1. Ag₂CuAsS₄ (I4̄2m): LDA G_VRH 20.56 GPa, Hill Young's modulus EH 56.63 GPa, c11 88.13 GPa, c12 64.86 GPa, c13 71.35 GPa, c33 110.1 GPa
2. Sc₂In₂AlN₅ (R3m), at 4 GPa: r2SCAN (remark: without LO-TO splitting) ω_max(Γ) 694 cm-1
3. BaBiO3 (P-1): SevenNet-l3i5 (machine-learned potential) cell volume per atom 17.2 Å3/atom [experiment: BaBiO3 (C2/m): volume = 16.51 Å³/atom (diffraction)]
4. BaCa₃SbTe₂Cl (Immm): PET-MAD-S 1.6 (machine-learned potential) formation energy per atom -1.87 eV per atom
5. Cs₂Ga₂As₂O (C2/m): PBE0 calculated Eg^dir 2.460 eV, G_VRH 19.60 GPa, Hill Young's modulus EH 47.86 GPa, isotropic Poisson ratio (VRH) 0.221, longitudinal sound velocity vl (polycrystalline) 3.293 km s⁻¹, isotropic aggregate VS 1.971 km s⁻¹
6. AlNbO4 (I41md), +1.5% shear strain between [001] and [100]: PBEsol (remark: without LO-TO splitting) ω_max(Γ) 847 cm-1
7. BaPbSe₂ (P4/mmm): WC (remark: doubtful) harmonic average of the effective mass of holes over crystal directions 0.185 m0
8. Hf₃NbC₄ (Pm3̄m): LAK formation energy per atom -0.97 eV per atom
9. ordered Cd₀.₈Mg₀.₂S (I4̄m2): r2SCAN cell volume per atom 24.8 Å3/atom
10. VCr₃ (Fm3̄m): LDA formation energy per atom -0.07 eV per atom
11. ZnY₂ScN (P4/mmm): PBEsol bulk modulus K 95 GPa
12. zinc-blende indium monophosphide, -1% biaxial strain in the (110) plane: r2SCAN0 calculated Eg 2.48 eV [experiment: unstrained InP (cubic (-43m), F-43m): band gap = 1.35 eV]
13. BaLa₂Cu (P4mm): PBEsol bulk modulus K 26 GPa
14. PdNiGe (P4/nmm): PBEsol intrinsic resistivity at 300 K 11.9 micro-ohm cm
15. CaLaPdAu (Amm2), on the lattice of CaLaPdCu: PBEsol electronic density of states near the Fermi level (within about 0.2 eV) 0.632 states/eV per atom, mean Fermi speed 4.396 10⁵ m/s, orientationally averaged unscreened plasma frequency 4.058 eV, mean ρ0 × λ over crystal directions 15.30 10⁻¹⁶ Ω m²
16. Rb₂VF₄ (I4/mmm): PBEsol G_VRH 22.28 GPa, Hill Young's modulus EH 57.77 GPa, maximum local spin moment 2.320 μB, isotropic Poisson ratio (VRH) 0.296, longitudinal sound velocity vl (polycrystalline) 4.271 km s⁻¹, isotropic aggregate VS 2.297 km s⁻¹
17. TaWNb₄ (Cmmm): PET-OMat-S (machine-learned potential) lowest optical phonon frequency at Γ (imaginary shown as negative) 115.6 cm-1
18. ordered Ge₀.₁Sn₀.₉ (R3m), +3% biaxial strain in the (0001) plane: HSE06 electronic density of states near the Fermi level (within about 0.2 eV) 0.055 states/eV per atom, strain energy 18.27 meV/atom, average in-plane normal stress (+ tensile, − compressive) 2.716 GPa
19. NbWSi₂C₄ (P3m1): PET-OMAD-S (machine-learned potential) formation energy per atom 0.13 eV per atom
20. MgIn₂ZrN₄ (I4̄2m): r2SCAN formation energy per atom -0.75 eV per atom
21. BaSrCa₂Sb₂O (I4mm): MACE-MPA-0 (machine-learned potential) (remark: without LO-TO splitting) ω_max(Γ) 284 cm-1
22. ordered HgSe₀.₅Te₀.₅ (Pmn2₁): r2SCAN formation energy per atom -0.22 eV per atom
23. Be2CdPbSe4 (I-4): HSE06 lowest optical phonon frequency at Γ (imaginary shown as negative) 49.57 cm-1
24. BaAuAgGe₂ (I4̄m2): BLYP electronic density of states near the Fermi level (within about 0.2 eV) 0.365 states/eV per atom